RbSn2Br5 in #140 / HSE06, corrected for spin-orbit coupling / calculated band gap 3.08 eV; vs observed: optical gap = 3.2 eV (powder, optical spectroscopy)
YB6 (yttrium hexaboride) in #221 / PBE+D3 / volume 9.6 Å³/atom
chalcopyrite silver gallium selenide / optB88-vdW / formation energy -0.42 eV/atom; vs observed: formation enthalpy = -239.4 kJ/mol (298 K, EMF)
delta-NaAsSe2 / optB86b-vdW / volume 25.9 Å³/atom; vs observed: volume = 26.13 Å³/atom (diffraction)
beta-FeSe in P4/nmm / revTPSS / lattice constant a 3.630 Å / lattice constant c 5.861 Å; vs observed: a = 3.76, c = 5.482 Å (tetragonal P4/nmm, polycrystal, 70 K, neutron powder diffraction)
CrP4 (chromium tetraphosphide) in #15 / revTPSS / volume 14.6 Å³/atom
pyrite-type silicon diarsenide / r²SCAN0 / volume 18.0 Å³/atom; vs observed: volume = 18.21 Å³/atom (diffraction)
rhombohedral Sb2Te3 in R-3m / optB88-vdW, Reuss's bound, as under hydrostatic pressure / bulk modulus 25 GPa; vs observed: bulk modulus = 36.1 GPa (alpha, rhombohedral, powder, equation of state from earlier experiments)